With GGA-PBEsol, we obtain for keithconnite (Pd20Te7) an RMS Fermi speed of 0.28 ×10⁶ m/s, a ħω_ln of 7.7 meV, an Allen–Dynes root-mean-square phonon frequency ω_2 of 11 meV, a λ⟨ω²⟩ of 61 meV², a phonon energy at which the cumulative electron-phonon coupling λ(ω) reaches half its total of 7.9 meV and a ħω_max of 25 meV.
Calculations on ordered Hg0.5Zn0.5Te (Cm) with r²SCAN + spin-orbit coupling (remark: The undoped crystal's own electrons and holes change the coefficient by 10 μV/K or more up to 10¹⁸ per cm³ at 600 K and up to 10¹⁹ at 900 K, and the second set's often at heavier doping and lower temperature too. Those values, of which some even have their sign reversed, hang on the gap, and on giving electrons and holes the same relaxation time. r2SCAN usually makes a gap too narrow. HSE06 gives these bands a gap of 0.72 eV) yield a Seebeck coefficient S (undoped, DOS scattering, 300 K) of -523 uV/K, a Seebeck coefficient S (undoped, DOS scattering, 600 K) of -252 uV/K and a Seebeck coefficient S (undoped, DOS scattering, 900 K) of -167 uV/K.
Calculations on delafossite CrPdO2 with GGA-PBEsol yield an electron-phonon resistivity at 300 K of 6.9 μΩ-cm. In experiments on it, the resistivity is 8.2 μΩ cm (delafossite, paramagnetic, single crystal, in the basal plane, 295 K, transport on bar-shaped crystals).
Calculations on ordered MgTe0.75Se0.25 (P-4m2) with r²SCAN+rVV10 and r²SCAN yield an elastic modulus c11 of 64.7 GPa, an elastic modulus c12 of 24.5 GPa, an elastic modulus c13 of 36.0 GPa, an elastic modulus c33 of 49.7 GPa, an elastic modulus c44 of 19.7 GPa and an elastic modulus c66 of 9.0 GPa.
Calculations on Cr2SrO4 (Pmmn) (at 600 K) with r²SCAN+U yield a phonon frequency below which 50% of the heat is carried of 123 cm-1 and a phonon frequency below which 90% of the heat is carried of 298 cm-1.
Calculations on hole transport in Cd(H2PO3)2·H2O (P-1) with r²SCAN + spin-orbit coupling yield a 900 K Seebeck coefficient when doped to 1e+18 carriers per cubic centimeter of 832 uV/K, a 900 K Seebeck coefficient when doped to 1e+19 carriers per cubic centimeter of 634 uV/K, a 900 K Seebeck coefficient when doped to 1e+20 carriers per cubic centimeter of 436 uV/K and a 900 K Seebeck coefficient when doped to 1e+21 carriers per cubic centimeter of 241 uV/K.
Calculations on weberite-type CrNiAg2F7 (Imma) with r²SCAN+U yield an rms displacement u_rms of Cr along [100] at T = 298 K of 0.067 Å, an rms displacement u_rms of Cr along [010] at T = 298 K of 0.076 Å, a square root of the c-axis mean-square displacement (MSD) of Cr at 298 K of 0.087 Å, an rms displacement u_rms of F along [100] at T = 298 K of 0.118 Å, an rms displacement u_rms of F along [010] at T = 298 K of 0.133 Å and a square root of the c-axis mean-square displacement (MSD) of F at 298 K of 0.132 Å.
With HSE, we obtain for HfP2Se6 (R3) an ε_∞ of 6.74, a n of 2.60, a linear birefringence of 0.515, a reflectivity below the band gap of 0.197 and an electronic polarisability of 37.9 Å³ per formula unit.